First-principles data

According to DFT-PBEsol, Ti2CN4 (P-3m1) (on the lattice of Hf2CN4) has a calculated minimum vertical band gap of 1.312 eV.

According to DFT (LDA), Mg₂ZrN₂ (P-3m1) (-1% uniaxial strain along [0001]) has a density of electronic states g(E) within roughly 0.2 eV on either side of the Fermi level of 0.246 states/eV per atom.

At the hybrid DFT (HSE06) level, K₂CoF₂Br₂ (C2/m) shows an E_f of -2.17 eV per atom.

According to DFT (r2SCAN), Hf₄ZnAlN₂ (P-6m2) has a density of electronic states g(E) within roughly 0.2 eV on either side of the Fermi level of 0.286 states/eV per atom.

According to PET-OMat-S (machine-learned potential), zinc-blende CdTe (F-43m) (+4.5% shear strain between [001] and [110]) (remark: without LO-TO splitting) has a highest phonon wavenumber at q = 0 (without LO–TO splitting) of 132 cm⁻¹. Experimentally, unstrained CdTe (F-43m) has a highest zone-centre phonon of 141 cm⁻¹ (Raman scattering).

According to PET-MAD-S 1.6 (machine-learned potential), MgScPtAu (F-43m) has an E_f of -0.93 eV per atom.

According to DFT (r2SCAN), Ni₅Ge (Cmmm) has a density of electronic states g(E) within roughly 0.2 eV on either side of the Fermi level of 0.840 states/eV per atom, a spin polarization ratio near the Fermi energy of -54.91 % and a maximum local spin moment of 0.488 μ_B.

According to DFT (r2SCAN), BeZnCd₄Se₆ (Cm) has a mean first-shell distance at the Se site of 2.518 Å.

According to SevenNet-0+D3(BJ) (machine-learned potential), Ti3SO5 (P31m) has a mean atomic volume of 13.4 Å³ per atom.

At the N12-SX level, ordered InP₀.₄As₀.₆ (I-4m2) shows a calculated band-gap energy of 0.86 eV. Measurements on InP0.4As0.6 (alloy, F-43m) find a band gap of 0.79 eV (film, 77 K, photoluminescence).

According to DFT-PBEsol, Mo4AlSnC2 (P-6m2) has a room-temperature resistivity of 38.3 μΩ·cm.

At the hybrid DFT (HSE06) level, NaGaSe₂ (I-42d) shows a calculated band-gap energy of 2.81 eV.

At the OFR2 level, Ni₂CuGa (P4/mmm) shows a mean atomic volume of 11.2 Å³ per atom.

According to DFT (r2SCAN), In₃BN₂P₂ (P-4m2) (-0.75% biaxial strain in the (001) plane) (remark: without LO-TO splitting) has a highest phonon wavenumber at q = 0 (without LO–TO splitting) of 650 cm⁻¹.

According to PET-MAD-S 1.6 (machine-learned potential), HfTeCl₂ (R3m) (remark: without LO-TO splitting) has a highest phonon wavenumber at q = 0 (without LO–TO splitting) of 328 cm⁻¹.

At the N12 level, LiNbOsPb (F-43m) (on the lattice of LiNbOsSn) shows a static dielectric constant of 43.9.

According to DFT (r2SCAN), In2Al2N3As (Cmm2) (at 1.5 GPa) has a calculated band-gap energy of 0.00 eV.

According to DFT (r2SCAN), Na₂Zn₂PAs (P-6m2) has a κph ∥ c at 300 K of 0.665 W m⁻¹ K⁻¹.

According to DFT-PBEsol, Nb₂Ag (I4/mcm) has a shear modulus (VRH average) of 45.65 GPa, an E_Hill of 125.9 GPa, an elastic modulus C11 of 214.2 GPa, an elastic modulus C12 of 166.6 GPa, an elastic modulus C13 of 136.5 GPa and an elastic modulus C33 of 255.8 GPa.

According to DFT-PBEsol, ordered HfSi₀.₇₅Ge₀.₂₅ (Pm) has a K0 of 155 GPa.

At the DFT (r2SCAN) level, TaNi₆Cu (P-6m2) shows an E_f of -0.10 eV per atom.

According to DFT-PBEsol, Ga₃Al₂N₄P (Cm) (+1% biaxial strain in the (010) plane) has a mean atomic volume of 12.6 Å³ per atom.

At the DFT (r2SCAN) level, HgMoO4 (C2/c) (-1.2% biaxial strain in the (100) plane) shows a calculated band-gap energy of 2.52 eV.

At the hybrid DFT (HSE06) level, Mg₂WPt₃ (P4/mmm) shows a calculated band-gap energy of 0.00 eV.